First-principles data

[HISS] trimanganese silicide (P63/mmc, #194) (remark: not the ground state): calculated band gap = 0.00 eV [experiment: Mn3Si (Fm-3m): band gap = 0 eV (metallic, no gap)]
[r²SCAN+D3(BJ)] C8H10N2O3 (Cc) (remark: doubtful: two programs disagree under rVV10): lattice constant b = 8.589 Å [experiment: a = 14.15, b = 9.285, c = 8.108 Å (single crystal, 223 K, single-crystal X-ray diffraction, on the paper's own axes)]
[PBEsol+D3(BJ)] C17H15NS4 (P1, #1) (remark: doubtful: it includes the strain energy of another functional's geometry): formation energy = 0.15 eV/atom
[N12] Ga3NBi2 (P4/mmm): density of states within about 0.2 eV of the Fermi level = 0.440 states/eV per atom
[DFT-r2SCAN] LuGa2Al2 (I4/mmm, #139): density of states within about 0.2 eV of the Fermi level = 0.376 states/eV per atom
[DD-r²SCANH] C16F8I2 (P21/c), at 4 GPa: calculated smallest direct gap = 3.499 eV
[DFT-r2SCAN] Mg2In2Se3Te2 (P-3m1, #164) (remark: doubtful: it includes the strain energy of another functional's geometry): formation energy = -0.92 eV/atom
[M05-2X] Ca2ZrTiN4 (P4mm, #99): calculated band gap = 4.84 eV
[PET-MAD-S 1.6+D3(BJ) (machine-learned potential)] WSSe (P3m1, #156), P3m1 ordering, 13% unlike pairs: volume = 19.2 Å³/atom
[DFT-r2SCAN] BeSnPSb (Cc, #9): hole mass (harmonic mean over directions) = 0.149 m_e, shear modulus (Hill average) = 43.55 GPa, Young's modulus (Hill average) = 106.4 GPa, Poisson's ratio (Hill average) = 0.222, longitudinal speed of sound in a polycrystal = 4.974 km/s
[DFT-r2SCAN] ScPt2Cu (P4/mmm, #123): volume = 15.1 Å³/atom
[DFT-HSE06] V2TaC2 (C2/c, #15): density of states within about 0.2 eV of the Fermi level = 0.358 states/eV per atom, shear modulus (Hill average) = 136.4 GPa, Young's modulus (Hill average) = 345.5 GPa, Poisson's ratio (Hill average) = 0.267, longitudinal speed of sound in a polycrystal = 6.792 km/s, transverse speed of sound in a polycrystal = 3.829 km/s
[DFT-r2SCAN] CdPd5Zn2 (P4/mmm): density = 10.68 g/cm³, mean distance to the nearest neighbour = 2.670 Å, lattice constant a = 5.929 Å, lattice constant c = 6.861 Å
[DFT-r2SCAN] barium hexafluoroiridate(IV) (R-3m, #166), -3% [11-20] uniaxial strain: magnetic moment = 0.12 μB/atom
[rMS-RPBEl] W4AuGeC2 (P-6m2): calculated band gap = 0.00 eV
[DFT-r2SCAN] Ru3Ni3Ge2Si2 (Cm, #8), +1% biaxial strain in (010), no Poisson relaxation: mean distance to the nearest neighbour = 2.368 Å, shortest distance from Ru to its first shell of neighbours = 2.403 Å, longest distance from Ru to its first shell of neighbours = 3.283 Å
[DFT-r2SCAN] Ag3AuHg2O8 (P-1, #2), +2% [100] uniaxial strain: electron effective mass = 2.35 m_e
[HSE06+D3(BJ)] C10H8BrN3O2 (P21/m, #11): calculated band gap = 3.33 eV
[WC] Fe6GaSn (P-6m2, #187): magnetic moment = 1.66 μB/atom
[PBEsol0] ScGeNO2 (Imma, #74), cell parameters taken from ScTiNO2: calculated band gap = 2.67 eV
[SevenNet-0+D3(BJ) (machine-learned potential)] AlGaPbBr6 (R3, #146), -0.5% [11-20] uniaxial strain: energy relative to the unstrained cell = 0.022 meV/atom, uniaxial stress, positive in tension = -0.037 GPa
[r²SCAN+rVV10] Ti2PtTe6 (C2/m, #12), under 6 GPa: volume = 24.6 Å³/atom
[DFT-r2SCAN] CrFe5Tl2 (I4/mmm) (remark: doubtful): elastic constant C44 = 46.00 GPa, largest spin moment on one atom = 3.183 μB
[WC] Rh8Al5Ga3 (P1, #1), P1 ordering, 58% unlike pairs (remark: doubtful: it includes the strain energy of another functional's geometry): formation energy = -0.81 eV/atom
[PET-MAD-S 1.6 (machine-learned potential)] Na2ScBiSe2S2 (P2/m, #10) (remark: without LO-TO splitting): highest zone-center phonon = 264 cm-1
[DFT-HSE06] Zn5Al2 (I4/mmm, #139), under 2.5 GPa: volume = 15.7 Å³/atom
[DFT-PBEsol] RuCu3Al5 (I-4m2, #119), +1.2% [100] uniaxial strain: volume = 15.4 Å³/atom
[DFT-HSE06] V2Se3Te (R3m, #160) (remark: doubtful: it includes the strain energy of another functional's geometry): formation energy = -0.74 eV/atom
[DFT-r2SCAN] Ta5Nb2 (I4/mmm), -1.5% biaxial strain in the (001) plane: strain normal to the (001) plane = 1.670 %
[DFT-PBEsol] LaYScAlO6 (R3, #146), -0.5% [11-20] uniaxial strain (remark: doubtful): hole mass (harmonic mean over directions) = 1.795 m_e
[DFT-PBEsol] Rb2PdSSe (Cm, #8) (remark: doubtful): electron effective mass = 0.66 m_e
[DFT (LDA)] Hf2Ti3N5 (I4/mmm, #139): calculated band gap = 0.00 eV